Simulation summary

crystal	symmetry	case	method	remark	result	experiment
SnIr	#14	-	HSE12s	-	density of states within about 0.2 eV of the Fermi level 0.100 states/eV per atom	-
Mo3Hf4	#166	-	SevenNet-0 (machine-learned potential)	-	elastic constant C11 201.0 GPa; elastic constant C12 195.1 GPa; elastic constant C13 109.4 GPa; elastic constant C33 185.4 GPa; elastic constant C44 -2.53 GPa	-
In3Co2	#164	-	PBEsol	-	transverse speed of sound in a polycrystal 2.479 km/s; elastic Debye temperature 319.8 K	-
TaY2As3O	#71	-	SevenNet-0 (machine-learned potential)	-	lowest optical phonon at the zone centre (negative if imaginary) 22.97 cm⁻¹	-
Sn2CuPt2MnTi2	#115	-	rev-vdW-DF2	-	density of states within about 0.2 eV of the Fermi level 0.650 states/eV per atom; spin polarisation near the Fermi level -25.07 %; largest spin moment on one atom 2.225 μB	-
FeBr4	I-42m	-	LDA	-	net magnetic moment 0.80 μB/atom	-
Ga6AsBi5	#146	-	PET-OMAD-S (machine-learned potential)	-	bulk modulus 42 GPa	-
Ba6HfTi3O14	Amm2	-	PBEsol	-	mean electron effective mass 0.65 m_e	-
Co3N	P6322	spins ferromagnetic	LAK	-	net magnetic moment 1.42 μB/atom	-
Ta2SrBa2O8	#166	-	HSE06	-	calculated smallest direct gap 5.939 eV	-
InGa2B2Bi5	R3m	on the lattice of InGa2B2Sb5	PBEsol	-	density of states within about 0.2 eV of the Fermi level 0.194 states/eV per atom	-
BiAgSr	#187	-	PET-MAD-S 1.6 (machine-learned potential)	-	elastic constant C44 16.96 GPa; Poisson's ratio (Hill average) 0.262; longitudinal speed of sound in a polycrystal 3.067 km/s; transverse speed of sound in a polycrystal 1.743 km/s; elastic Debye temperature 184.2 K	-
GaCu3Te4	#121	-	PBEsol	-	volume 25.4 Å³/atom	-
Ta2CaO6	#12	-	HSE06	-	mean electron effective mass 1.17 m_e	-
Cd2RuZr6	#189	-	LDA	-	formation energy -0.19 eV/atom	-
Zn2CdMgSe4	#119	-	r2SCAN	-	density of states within about 0.2 eV of the Fermi level 0.152 states/eV per atom	-
CdB2O3F2	#157	-	r²SCAN+rVV10	-	volume 9.1 Å³/atom	-
LuLaRb2Te4	#10	-	vdW-DF-cx	-	hole mass (harmonic mean over directions) 0.371 m_e	-
CIN	#160	-	LDA	doubtful	mean electron effective mass 0.78 m_e	-
C6H6AlIO2	P-1	-	PBEsol+D3	doubtful	mean electron effective mass 5.41 m_e	-
C3H5AuFAs	P21/m	-	r²SCAN+D3(BJ)	-	formation energy 0.01 eV/atom	-
BeMnSe2	#115	all spins aligned parallel	PBEsol+SOC	-	largest spin moment on one atom 4.242 μB; largest orbital moment on one atom, in size 0.013 μB	-
C14H14Cl2CdN2O	#2	-	LDA	doubtful	hole mass (harmonic mean over directions) 2.358 m_e	-
Rh2AlInO8	P-1	-	PBEsol	-	density of states within about 0.4 eV of the Fermi level 0.593 states/eV per atom	-
L12-ordered PtFe3	-	biaxial ε∥ = +0.5%, (111) plane	PBEsol	-	volume 12.5 Å³/atom	unstrained PtFe3 (Pm-3m): volume 14.49 Å³/atom (diffraction)
BaSrCdLaTe4	Imma	Imma order with 100% unlike pairs	WC	-	calculated band gap 0.00 eV	-
perovskite TaKO3	-	biaxial ε∥ = +2%, (110) plane	r2SCAN	-	energy relative to the unstrained cell 12.37 meV/atom; mean in-plane stress, positive in tension 7.811 GPa	-
ZrB2C	#166	-	LDA	-	volume 9.6 Å³/atom	-
Fe3B2	#127	-	PBEsol	-	formation energy -0.35 eV/atom	-
Mg3BN3	P4/mmm	+0.5% uniaxial strain along [001]	GW (G0W0@HSE06)	-	calculated band gap 2.08 eV	-
Ga6Ba4O12S	#217	-	mTASK	-	mean electron effective mass 0.50 m_e	-
NiPt6Ru	#123	cell parameters taken from RuIr6Ni	LDA (VWN)	doubtful	largest spin moment on one atom 0.000 μB	-